Calculated properties

r²SCAN+rVV10 run on orthorhombic BaB₂O₄ (Pbcn, no. 60) finished: average volume per atom = 13.8 Å3/atom [experiment: BaB2O4 (R3c): volume 13.75 Å³/atom (98 K, diffraction)]
r²SCAN run on tetragonal LaCu₄Be₂ intermetallic (I4/mmm, no. 139) finished: E_form = -0.01 eV/atom
r²SCAN run on CuNbS2 (P-6m2) finished: modulus of rigidity (G) = 37 GPa, E = 100 GPa
HSE06 run on orthorhombic BeSiO₃ (Aem2, no. 39) finished: net magnetic moment μ = 0.00 μB per atom
r²SCAN run on monoclinic Li₂Fe₂TeSe₃ (C2, no. 5) finished: site magnetic moment (max.) = 3.47 μ_B, spontaneous magnetization = 0.00 T, energy change from FM to the most stable non-FM ordering = -432 meV per magnetic atom
r²SCAN run on tetragonal Li₂CuRe₃O₁₂ (lithium copper rhenium oxide) (I422, no. 97) finished: net magnetic moment μ = 0.00 μB per atom
r²SCAN run on orthorhombic Li₂AuP (lithium gold phosphide) (Cmcm, no. 63) finished: E_form = -0.64 eV/atom
PBE run on RbBeF3 (Pm-3m) finished: calculated lowest direct bandgap = 6.97 eV
r²SCAN run on tetragonal InAlSe₂ (indium aluminum selenide) (I4̄m2, no. 119) finished: calculated lowest direct bandgap = 1.73 eV
HSEsol run on HfICl (Pnma) finished: average volume per atom = 27.3 Å3/atom
r²SCAN run on BaCaTc2O6 (P-62c) finished: E_form = -2.31 eV/atom
r²SCAN+rVV10 run on K5Cu3Br9 (I4mm) finished: average volume per atom = 29.2 Å3/atom
r²SCAN run on orthorhombic SrSiO₃ (Pnma, no. 62) finished: net magnetic moment μ = 0.00 μB per atom
r²SCANh run on Pb2InTaO6 (R3) finished: net magnetic moment μ = 0.00 μB per atom
PBE+U run on tetragonal MnO (manganese oxide) (I4̄m2, no. 119) finished: net magnetic moment μ = 0.00 μB per atom
r²SCAN run on tetragonal BaPd₄Ge₄ (barium palladium germanide) (P4/mbm, no. 127) finished: mass per unit volume = 7.86 g cm⁻³, signed distance to the hull of all other phases (positive above) = 53 meV atom⁻¹, cohesive energy of the solid = 4.30 eV/atom, DOS at E_F = 0.30 per eV per atom
r²SCAN+U run on triclinic NaCrTcO₄ (sodium chromium technetium oxide) (P1, no. 1) finished: calculated energy band gap = 1.63 eV
G0W0@HSE06 run on hexagonal CsCH₃ (P6₃mc, no. 186), start: HSE06 finished: lowest direct HSE06+G0W0 bandgap = 4.63 eV, minimum direct gap minus fundamental gap (G0W0 on HSE06) = 0.08 eV
HSE06 run on BiAu3S3 (P63) finished: calculated lowest direct bandgap = 1.74 eV
r²SCAN run on orthorhombic BiClF₈ (Cmcm, no. 63) finished: average volume per atom = 16.9 Å3/atom [experiment: BiClF8 (P-1): volume 15.43 Å³/atom (diffraction)]
r²SCAN run on hexagonal ScTa₃S₆ (scandium tantalum sulfide) (P6₃22, no. 182) finished: mass per unit volume = 6.91 g cm⁻³, cohesive energy of the solid = 6.11 eV/atom
r²SCAN run on tetragonal KMn₂SbO (I4mm, no. 107) finished: site magnetic moment (max.) = 3.62 μ_B, spontaneous magnetization = 0.00 T, abs(P(E_F)) = 0.0 %, energy change from FM to the most stable non-FM ordering = -327.3 meV per magnetic atom
r²SCAN+D3 run on YVO4 (I41/amd) finished: average volume per atom = 13.2 Å3/atom [experiment: volume 13.28 Å³/atom (diffraction)]
r²SCAN+U run on HgMnV2O6 (I4/mmm) finished: mass per unit volume = 2.95 g cm⁻³, signed distance to the hull of all other phases (positive above) = 87 meV atom⁻¹
HSE06 run on orthorhombic Na₃ReN₃ (sodium rhenium nitride) (Cmcm, no. 63) finished: calculated energy band gap = 0.00 eV
an independent-particle absorption spectrum (r²SCAN+rVV10, shifted to HSE06's gap) run on hexagonal MoTeSe (P6̄m2, no. 187), gap: HSE06, wavelength: 589, thickness: 500 finished: calculated blueshift of the optical absorption onset from the electronic band gap = 0.70 eV, polarization anisotropy of the absorption onset = 0.26 eV, absorption coefficient at 589 nm = 19.23 per μm, maximum theoretical power conversion efficiency (PCE) of a solar absorber layer 500 nm thick = 15.0 %, n(589 nm) = 4.42, birefringence value (Δn) at λ = 589 nm = 0.748
r²SCAN+rVV10 run on CuBe8C4 (Pm-3m) finished: net magnetic moment μ = 0.00 μB per atom
r²SCAN+U+V (U and V by linear response) run on monoclinic RbCuCoF₆ (rubidium copper cobalt fluoride) (C2/c, no. 15), element: Co finished: r2SCAN+U+V max. site moment = 3.12 μ_B
PBE run on tetragonal Li₂MnOTe (P4/mmm, no. 123) finished: calculated energy band gap = 0.40 eV
r²SCAN+rVV10 run on rock salt NdTe (remark: 4f moments left out) finished: net magnetic moment μ = 0.00 μB per atom
r²SCAN+U run on monoclinic MgCo₂V₂O₈ (magnesium cobalt vanadium oxide) (C2/m, no. 12) finished: mass per unit volume = 4.32 g cm⁻³, signed distance to the hull of all other phases (positive above) = 17 meV atom⁻¹
r²SCAN run on rhombohedral AuCdSn₃ intermetallic (R3m, no. 160) finished: mass per unit volume = 7.72 g cm⁻³, signed distance to the hull of all other phases (positive above) = 93 meV atom⁻¹, cohesive energy of the solid = 2.88 eV/atom, DOS at E_F = 0.28 per eV per atom